cubic sodium bismuthide (Na3Bi) [Fm-3m], (110) surface, 13.4 Å thin film
functional: r2SCAN
surface formation energy: 0.41 J/m2

monoclinic ScCu3In2O6 (010) surface [C2/m], 14.8 Å thin film
functional: r²SCAN+D3(BJ)-ATM
surface formation energy: 1.21 J/m2

θ-alumina
functional: PET-OMAD-S (machine-learned potential)
bulk modulus B: 186 GPa
measured: Al2O3 (phase not stated): bulk modulus = 252 GPa (300 K, isothermal)

hexagonal CdAg (11-20) surface [P-6m2], 9.0 Å thin film
functional: PBEsol
surface formation energy: 0.87 J/m2

orthorhombic ordered PbS0.2Se0.8 [Immm]
functional: PBE
cell volume per atom: 29.3 A^3/atom

K6ZnS4 [P63mc], As substituting for S (7-fold site), 6.25% As
functional: PW91
net spin magnetization integrated over the cell: 1 Bohr magnetons
maximum atom-resolved spin moment: 0.652 Bohr magnetons

Ni2SiGe [Pmc21]
functional: MACE-MPA-0 (machine-learned potential)
remark: without LO-TO splitting
ω_max(Γ): 342 cm-1

triclinic CdIn6As4Sb3 [P1], short dopant–dopant distance
functional: PBE
pair interaction energy (negative = attractive): 0.104 eV

1T-titanium disulfide
functional: optB88-vdW
remark: doubtful
N(E) within ~0.4 eV of EF: 0.198 states/eV per atom

hexagonal ordered W0.5Mo0.5SeTe [P-6m2], tantalum-for-molybdenum substitution, sublattice concentration 1/4
functional: PBE
calculated largest gap near EF: 0.605 eV
calculated energy separation between the highest filled and lowest empty states: 0.000 eV

rhombohedral TlSbPBr [R3m]
functional: PBEsol
cell volume per atom: 27.4 A^3/atom

1T-tantalum disulfide, two-dimensional (2D) nanosheet, N = 4 layers
functional: PBE+D3(BJ)
electron work function: 5.09 eV
measured: TaS2 (P-3m1): work function = 5.2 eV

MnPt2Ni9 [P2/m], Co substituting for Pt, 1 in 4
functional: PBEsol
N(E) within ~0.4 eV of EF: 1.346 states/eV per atom
spin polarisation of the electronic states near the Fermi level: -38.44 %
net spin magnetization integrated over the cell: 20.06 Bohr magnetons
maximum atom-resolved spin moment: 3.108 Bohr magnetons

tetragonal Zn3STe2 [I-4m2]
functional: SevenNet-l3i5 (machine-learned potential)
Voigt–Reuss–Hill shear modulus: 21.87 GPa
aggregate Young's modulus Y (VRH): 57.57 GPa
single-crystal elastic constant C11: 84.99 GPa
single-crystal elastic constant C12: 26.34 GPa
single-crystal elastic constant C13: 44.07 GPa
single-crystal elastic constant C33: 70.69 GPa

monoclinic NiCu2Al3 [P2/m], neutral antisite copper on the nickel sublattice, simulation box of 24 atoms
functional: r2SCAN
N(E) within ~0.4 eV of EF: 0.206 states/eV per atom

monoclinic ordered Hf0.75Ti0.25C [C2/m]
functional: PBEsol
lattice parameter along the a axis: 10.63 Å
unit-cell parameter b: 3.212 Å
lattice parameter c: 5.554 Å

CdHg2S3 [P3m1], Cu substituting for Cd, 1 in 4
functional: PBE
remark: doubtful
substitution energy E_sub: 1.42 eV

monoclinic TiNbO4 [P21/c]
functional: MACE-MPA-0 (machine-learned potential)
ΔEf: -2.88 eV atom⁻¹

cristobalite-type germanium dioxide (100) surface [P41212], 5.0 Å thin film
functional: HSE06@PBE
ionization potential (IP): 9.79 eV

tetragonal ordered Hf0.5Zr0.5O2 (110) surface [I41/a], 5.4 Å thin film
functional: PBEsol
calculated Eg: 2.87 eV

CoSb3 [Im-3], neutral Sb-on-Co antisite, 32-atom cell, Sb-rich
functional: SCAN
remark: doubtful: it includes the strain energy of another functional's geometry
E_form: 3.17 eV

Sb2Se2Te [R3m], neutral Te vacancy, under +3% of biaxial strain in the (0001) plane, 35-atom cell
functional: PBE+D3(BJ)
mean radial displacement of the defect's first coordination shell (positive outward): -0.124 Å
maximum host-atom displacement Δr_max: 0.165 Å

monoclinic ordered Hf0.25Zr0.5Ti0.25Si2 [Cm], neutral vacant silicon site (site 2 of 6), 24-site supercell, all Δμ = 0 relative to the elemental phases
functional: PBE
E_form: 1.09 eV

face-centered cubic aluminum (001) surface, 18.1 Å thin film
functional: PBEsol
N(E) within ~0.2 eV of EF: 0.398 states/eV per atom

rhombohedral GeSb2SeTe3 [R3m], neutral vacant germanium site, 28-site supercell, all Δμ = 0 relative to the elemental phases
functional: PBE
remark: doubtful: it includes the strain energy of another functional's geometry
E_form: 1.11 eV

cubic lithium arsenide (Li3As) [Fm-3m], (110) surface, 10.8 Å thin film
functional: vdW-DF
ionization potential (IP): 3.90 eV

ordered GaSe0.625S0.375, two-dimensional (2D) nanosheet
functional: PBE
remark: doubtful
ionization potential (IP): 5.95 eV

SnGe7 [P3m1], neutral Sn-on-Ge antisite (site 2 of 7), 32-atom cell, Sn-rich
functional: PET-OMat-S (machine-learned potential)
E_form: 0.18 eV

rhombohedral Al7P2As2Sb3 [R3m]
functional: PBEsol
lattice parameter along the a axis: 4.118 Å
lattice parameter c: 70.88 Å

orthorhombic Pt3Si2 [Cmcm]
functional: PBEsol
ΔEf: -0.68 eV atom⁻¹

monoclinic ordered Hf0.75Zr0.25Se2 [C2/m]
functional: r²SCAN+D3(BJ)
mean interlayer d-spacing: 6.191 Å

Co [Fm-3m], (001) surface, 15.6 Å film
functional: rev-vdW-DF2
remark: doubtful: it includes the strain energy of another functional's geometry
surface formation energy: 2.88 J/m2
measured: Co (Fm-3m): mean surface energy = 2.282 J/m² (high temperature, near melting point)